Computed values

According to PET-OMAD-S (machine-learned potential), CaLu₂O₄ (space group #63) has an atomic volume of 13.1 Å3/atom. Experimentally, CaLu2O4 (Pnma) has a volume of 13.29 Å³/atom (diffraction).